tetragonal NbSiAs (P4/nmm) by DFT-HSE06 -> theoretical band gap 0.00 eV; vs experimental value: band gap = 0 eV (a metal, no gap)
monoclinic Ga2AlSb3 (Cm) by DFT (LDA) -> enthalpy of formation -0.16 eV/atom
cubic Li12BiSb3 (Pm-3m) by DFT-r2SCAN -> ρ 3.843 g/cm^3, average nearest-neighbour interatomic distance 2.834 Å, cell parameter a 6.574 Å, average distance between Sb and its 8 nearest neighbours 2.838 Å, average distance between Bi and its 8 nearest neighbours 2.873 Å
orthorhombic FeRhCu4 (Amm2) by MACE-MPA-0 (machine-learned potential) -> softest optical mode frequency at q = 0 (negative if unstable) 103.1 cm⁻¹
tetragonal HfTaSi (P4/nmm) by DFT-r2SCAN -> enthalpy of formation -0.70 eV/atom
γ-germanium(IV) nitride (Fd-3m), ε = +2% along [001], all other strain components zero by WC -> theoretical band gap 1.95 eV
ZnCdSn3O8 (Cm) by DFT-PBEsol -> softest optical mode frequency at q = 0 (negative if unstable) 96.89 cm⁻¹
TiMo3 (Immm) by DFT-HSE06 -> mean atomic volume 15.4 Å³ per atom
Hf2CSb (R-3m) by PET-OMat-S (machine-learned potential) -> polycrystalline shear modulus in the Voigt-Reuss-Hill approximation 43.68 GPa, polycrystalline Young's modulus (Hill) 118.1 GPa, elastic stiffness constant C11 196.3 GPa, elastic stiffness constant C12 99.29 GPa, elastic stiffness constant C13 106.4 GPa, elastic stiffness constant C33 180.4 GPa
GaAl2AsBi2 (P3m1) by B3LYP (remark: doubtful: the k-mesh, or the interpolation on it, may be too coarse) -> theoretical band gap 0.38 eV
tetragonal Mg4RhAg (P4/mmm) by HSE12s -> theoretical band gap 0.00 eV
tetragonal HfMoGa (I4mm) by vdW-DF3-opt2 -> mean atomic volume 17.1 Å³ per atom
CaGe3S4 (Pm), -2.4% biaxial strain in the (010) plane by rVV10 -> mean atomic volume 21.7 Å³ per atom
tetragonal ordered Ga0.2Al0.8P (I-4) by r²SCAN+D3(BJ) (remark: doubtful: it includes the strain energy of another functional's geometry) -> enthalpy of formation -0.68 eV/atom
orthorhombic Sc5GaN6 (Pmmm) by DFT-PBEsol (remark: without LO-TO splitting) -> maximum zone-center phonon frequency (no LO-TO splitting) 661 cm⁻¹
tetragonal ZrAlC (P4/nmm) by PET-MAD-S 1.6 (machine-learned potential) -> enthalpy of formation -0.74 eV/atom